DFT results

* CdMg2Te4Zn in I-4: DFT (LDA) calculated smallest valence-to-conduction band gap at the same k-point 1.425 eV
* Al4C2SSe in I-4, +3.6% shear, axes [100] and [001]: DFT (LDA) calculated band gap 1.29 eV
* AlCo3W2 in Cmmm, biaxially strained by -2.4% in the (001) plane: DFT (r2SCAN) (remark: without LO-TO splitting) highest optical phonon frequency at Γ 463 cm⁻¹
* Ag3Cu2 in Immm: DFT (r2SCAN) mean atomic volume 15.0 Å3/atom
* Al2LuSi2 in P-3m1, +1.6% biaxial strain parallel to (0001), zero out-of-plane strain: DFT (r2SCAN) minimum optical phonon frequency ω_min at the Γ point (imaginary modes negative) 142.8 cm⁻¹
* ZnInGaGeN4 in Pm, on the lattice of ZnInGaSnN4: DFT-PBEsol near-Fermi-level density of states (DOS, window half-width ≈ 0.2 eV) 0.025 states/eV per atom
* IMgSbSe2 in C2/m, -0.8% strain applied along the [100] axis: DFT (r2SCAN) longest I–neighbour distance in the first coordination sphere 2.844 Å, avg. transverse strain εT 0.167 %
* Mg2Pd2Sc in C2/m, -0.8% strain applied along the [001] axis: DFT-PBEsol (remark: without LO-TO splitting) highest optical phonon frequency at Γ 283 cm⁻¹
* AsGa4P3 in R-3m: DFT (r2SCAN) near-Fermi-level density of states (DOS, window half-width ≈ 0.2 eV) 0.449 states/eV per atom
* SrPdP in P-6m2: DFT (r2SCAN) a 4.134 Å, cell length c 4.468 Å, crystallographic density Dx 5.650 g cm⁻³, average distance from each atom to its closest neighbor 2.681 Å
* AuPbAs in P3m1: hybrid DFT (HSE06) minimum optical phonon frequency ω_min at the Γ point (imaginary modes negative) 41.45 cm⁻¹
* AgBaSr in I4mm: DFT (r2SCAN) crystallographic density Dx 4.540 g cm⁻³, average distance from each atom to its closest neighbor 3.423 Å, a 4.043 Å, cell length c 14.89 Å, mean distance d_avg of the 8 nearest atoms from the Ag site 3.448 Å
* AuAl3As2Se2 in P-4m2: DFT (r2SCAN) electron effective mass m* 0.13 m0
* CuFSSr in P4/nmm: DFT (r2SCAN) mean atomic volume 16.8 Å3/atom; vs experimental value: volume = 16.94 Å³/atom (diffraction)
* Co3Si in Fm-3m: optB88-vdW magnetization M 0.89 μB/atom
* CuMg4Tl in I422: DFT (r2SCAN) (remark: without LO-TO splitting) highest optical phonon frequency at Γ 256 cm⁻¹
* CuTa2Zr2 in I4/mmm: PET-OMAD-S (machine-learned potential) minimum optical phonon frequency ω_min at the Γ point (imaginary modes negative) 89.43 cm⁻¹
* AgCuGe2N2O2 in Pm: MACE-MPA-0 (machine-learned potential) polycrystalline shear modulus in the Voigt-Reuss-Hill approximation 34.38 GPa, VRH Young's modulus 86.68 GPa, highest Γ-point phonon frequency of the simulation cell 766.0 cm⁻¹, E_mix (ref. CuGeNO and AgGeNO, both Pmc21) -10.71 meV per atom, Poisson's ratio νH in the Hill approximation 0.261, longitudinal sound velocity vl (polycrystalline) 4.485 km/s
* CsCl-type RuTi: DFT (r2SCAN) a 3.066 Å, crystallographic density Dx 8.577 g cm⁻³, average distance from each atom to its closest neighbor 2.656 Å, minimum first-shell distance around Ti 2.656 Å, longest Ti–neighbour distance in the first coordination sphere 2.656 Å; vs experimental value: a = 3.06 Å
* AuGaHf in F-43m: hybrid DFT (HSE06) a 6.235 Å, crystallographic density Dx 12.20 g cm⁻³, average distance from each atom to its closest neighbor 2.700 Å, average distance d_avg from Ga to the 4 nearest atoms 2.700 Å
* AlNiRuTi in P4mm: DFT (r2SCAN) (remark: without LO-TO splitting) highest optical phonon frequency at Γ 417 cm⁻¹
* C4HfNbW2 in Cmmm, lattice parameters set to HfNbTi2C4 values: HSE03 calculated band gap 0.00 eV
* GaNb4Si in I422: MACE-MPA-0 (machine-learned potential) bulk modulus K 222 GPa
* TlGaCl6 in R-3: r2SCAN+D3(BJ)-ATM electron effective mass m* 0.47 m0
* Ge2Pb3S2Se3 in R3m: DFT (r2SCAN) crystallographic density Dx 6.849 g cm⁻³, average distance from each atom to its closest neighbor 2.810 Å, a 4.127 Å, cell length c 52.66 Å, mean distance d_avg of the 6 nearest atoms from the Ge site 2.859 Å
* barium telluride in P63/mmc: MS-PBEl mean atomic volume 44.6 Å3/atom; vs experimental value: BaTe (Fm-3m): volume = 42.62 Å³/atom (diffraction)
* tantalum(V) nitride in Cmcm, biaxially strained by +2.25% in the (010) plane: mTASK calculated band gap 1.69 eV
* La2Mg2Pd in I4/mmm, biaxially strained by +3% in the (001) plane: r2SCAN+SOC (remark: doubtful) near-Fermi-level density of states (DOS, window half-width ≈ 0.2 eV) 0.764 states/eV per atom
* F6He2SrTi in Fm-3m: HLE16 mean clamped-ion dielectric constant 1.914, n_avg (long-wavelength limit, mean over directions) 1.383, double refraction (ne − no) 0.000
* Mg4S5Zn in I-4m2: hybrid DFT (HSE06) calculated band gap 4.17 eV
* LuScHf2Ge8 in Cm: BEEF-vdW mean atomic volume 18.8 Å3/atom
* MoCu3 in Pm-3m, on the lattice of MoZn3: PBEsol+DMFT max. long-lived d moment (PM state) 1.854 Bohr magnetons, max. d-shell μ_inst 2.532 Bohr magnetons